DFT results

crystal	symmetry	method	volume [Å³/atom]	observed
Sc2GeS4	Pnma	r2SCAN	21.2	-
Sc2Pd5Ge3	Cmc21, orthorhombic	r2SCAN	16.4	-
C15b CaMgNi4	-	r2SCAN	14.0	-
Cu16Cd7CoO32	C2	r2SCAN+U	10.5	-
Nd4Mg7Ge6	C2/m, monoclinic	r2SCAN	22.8	-
Bi2P4O13	C2/c, monoclinic	r2SCAN	13.9	volume = 13.81 Å³/atom (diffraction)
Zn2SeS	P-4m2, tetragonal	HSE06	21.5	-
EuZnSn3	I4mm, tetragonal	r2SCAN+rVV10	26.6	-